First-principles data

| Formula | Symmetry | Method | Mean atomic volume [A^3/atom] | expt. |
|---|---|---|---|---|
| rock-salt lead monotelluride | - | WC | 34 | volume = 33.90 Å³/atom (diffraction) |
| triclinic AlAs3In4PSb | P1 | PBEsol+D3 | 27 | - |
| trigonal GaIn2N3 | P-3m1 | PET-OMAD-S+D3(BJ) (machine-learned potential) | 11 | - |
| TiMoN2 | P-3m1 | PET-OMat-S (machine-learned potential) | 10 | - |
| monoclinic ordered In0.75Ga0.25As | Pm | PET-MAD-S 1.6 (machine-learned potential) | 27 | - |
| In3Al3As2Sb4 | Cm | PET-OMat-S (machine-learned potential) | 31 | - |
| MnCo | P-6m2 | PET-OMat-S (machine-learned potential) | 10 | - |
| orthorhombic Cd2GeO8PbZn2 | Pmm2 | r²SCAN | 13 | - |
| orthorhombic tungsten diphosphide | Cmc21 | PBE | 15 | volume = 14.64 Å³/atom (diffraction) |
| beta-NOTa | - | SevenNet-0 (machine-learned potential) | 11 | volume = 10.76 Å³/atom (diffraction) |
| monoclinic Ag2In3NaS6 | C2/m | LDA | 19 | - |
| trigonal caesium antimony iodide | P-3m1 | PET-OMat-S (machine-learned potential) | 50 | volume = 45.73 Å³/atom (diffraction) |
| spinel cadmium thiochromite | - | PBE | 20 | volume = 19.05 Å³/atom (diffraction) |
| tetragonal BST 50/50 | I4mm | MACE-MPA-0+D3(BJ) (machine-learned potential) | 13 | - |
| zinc-blende gallium bismide | F-43m | vdW-DF-cx | 33 | - |
| MnCrIr6Si8 | R3 | PET-OMat-S (machine-learned potential) | 14 | - |
| rhombohedral CdHg3Se8Zn4 | R3m | PBE | 27 | - |
| rhombohedral PbSSnTe | R3m | r²SCAN | 30 | - |
| monoclinic O5SbTa | Cc | PBE | 12 | - |
| tetragonal O6SnSr2Ti | I4/m | PBEsol | 13 | - |
| Ga4P3As | Amm2 | PET-OMat-S (machine-learned potential) | 22 | - |
| MoSeTe | R3m | SevenNet-0+D3(BJ) (machine-learned potential) | 22 | - |
| orthorhombic Br2Cd3Cl2F2 | Fmmm | PBE+D3 | 29 | - |
| tetragonal gallium monoarsenide | I-4m2 | PBEsol | 23 | GaAs (F-43m): volume = 22.59 Å³/atom (diffraction) |
| orthorhombic AuNa2Sb | Cmcm | PET-OMat-S (machine-learned potential) | 26 | volume = 25.62 Å³/atom (diffraction) |
| 3R-MoSSe | - | LDA | 18 | - |
| SnGe | F-43m | LDA | 27 | - |
| cubic ordered HgSe0.75S0.25 | P-43m | SevenNet-0 (machine-learned potential) | 30 | - |
| MnCoP | Pnma | SevenNet-l3i5 (machine-learned potential) | 11 | volume = 11.63 Å³/atom (diffraction) |
| alpha-quartz germanium(IV) oxide | P3121 | PBE+D3(BJ) | 14 | volume = 13.54 Å³/atom (298 K, diffraction) |
| graphite (C) | P63/mmc | LDA | 8 | volume = 8.82 Å³/atom (diffraction) |
| monoclinic Ge2SeSn2Te3 | Cm | PET-OMat-S (machine-learned potential) | 30 | - |